Computed values

According to r²SCAN+rVV10, a PbZrSi2O8(100) slab in Pmma (against: GaN) has an ionization potential (semilocal DFT) of 8.18 eV and a semilocal EA of 6.28 eV. According to r²SCAN+U+rVV10, FeOCl in Pmmn has a formation energy per atom of -1.42 eV/atom. In the lab, FeOCl (Pmmn) shows a formation enthalpy of -411 kJ/mol (powder, 298.15 K, HCl solution calorimetry).